Calculated properties

PBE+D3(BJ) run on orthorhombic ordered Sn0.75Ge0.25O2 in Pmm2 (remark: doubtful: it includes the strain energy of another functional's geometry) finished: formation enthalpy = -1.52 eV/atom
DFT (PBEsol) run on rhombohedral ordered ZnSe0.5Te0.5 in R3m finished: minimum optical phonon frequency ω_min at the Γ point (imaginary modes negative) = 45.29 cm-1
DFT (PBE) run on tetragonal CaMgNH in I4_1md, +1.5% biaxial strain in the (100) plane finished: calculated Eg (direct) = 1.631 eV
WC run on NaCl-type TlI, -0.5% biaxial strain in the (001) plane finished: calculated Eg (direct) = 2.088 eV [measured: unstrained TlI (Cmcm): band gap 2.8 eV]
DFT-LDA run on tetragonal ordered Sc0.5Al0.5N in P4/mmm, +1.6% biaxial strain in the (110) plane finished: cell volume per atom = 9.9 Å³ per atom
DFT (PBEsol) run on polar orthorhombic ZrO2 finished: cell volume per atom = 11.2 Å³ per atom [measured: volume 11.28 Å³/atom (diffraction)]
DFT (PBEsol) run on tetragonal Ba2FeNbO6 in P4/mmm, -3% biaxial strain in the (110) plane (remark: not the ground state) finished: ε⊥ (normal to the (110) plane) = 1.914 %
SCAN run on WSi3C4 in P3m1, +2.25% biaxial strain in the (0001) plane finished: density of states N(E) averaged over approximately EF ± 0.4 eV = 0.177 states/eV per atom
PET-OMat-S+D3(BJ) (machine-learned potential) run on B20 CoSi in P2_13, +2.4% biaxial strain in the (111) plane, other dimensions held finished: E_strained − E_unstrained = 19.86 meV atom⁻¹, average of the two in-plane principal stresses (tension taken as positive) = 11.88 GPa
DFT (PBE) run on Cd3ZnSe2Te2 in P3m1, -4.5% uniaxial strain along [0001] (remark: without LO-TO splitting) finished: highest phonon wavenumber at q = 0 (without LO–TO splitting) = 214 cm-1
DFT (PBEsol) run on TiNbSiGe in Pmm2 finished: cell volume per atom = 15.5 Å³ per atom
DFT (PBE) run on trigonal BeZnO2 in P3m1, +1.5% biaxial strain in the (0001) plane finished: cell volume per atom = 9.8 Å³ per atom
vdW-DF-C09 run on hexagonal LuFe6Ge3Si3 in P-6m2, +2.4% uniaxial strain along [0001], other dimensions held finished: density of states N(E) averaged over approximately EF ± 0.4 eV = 0.801 states/eV per atom, spin polarization near EF = -39.64 %, highest spin moment of any atom = 1.351 μB
DFT (PBE) run on rhombohedral NaLiClBr in R3m, -1.5% uniaxial strain along [0001] finished: static dielectric constant κ = 12.2
DFT (PBE) run on tetragonal CuO in P4_2/mmc, -1% uniaxial strain along [110] finished: strain averaged over the two transverse directions = 0.449 %
DFT (PBE) run on ordered GeTe0.5Se0.5, atomically thin sheet, -1% uniaxial strain along a shortest lattice vector finished: E_vac − E_VBM = 4.30 eV
GW (G0W0@PBE) run on SrMg2N2 in P4mm finished: calculated Eg (direct) = 2.111 eV
PBE+U run on tetragonal PbGeTi2O6 in P4/mmm, on the lattice of PbGeHf2O6 finished: calculated VBM–CBM gap = 2.00 eV
DFT (PBE) run on MgSbF5 in P21/c finished: calculated VBM–CBM gap = 4.21 eV
r2SCAN meta-GGA run on TiSi2C3 in P3m1, at 20 GPa finished: density of states N(E) averaged over approximately EF ± 0.2 eV = 0.275 states/eV per atom
DFT (PBE) run on rhombohedral Li2HgSi2O6 in R-3 finished: cell volume per atom = 13.4 Å³ per atom
DFT (PBE) run on Ga4InAs2Sb3 in R3m finished: cell volume per atom = 28.8 Å³ per atom
PET-OMat-S (machine-learned potential) run on cubic Cd4N in Pm-3m finished: speed of sound (longitudinal, polycrystalline) = 3.084 km/s, transverse wave speed cT in a polycrystalline solid = 1.154 km/s, ΘD (elastic) = 142.3 K
DFT (PBEsol) run on rhombohedral PbGe2C in R3m, on the lattice of SnGe2C finished: calculated VBM–CBM gap = 0.00 eV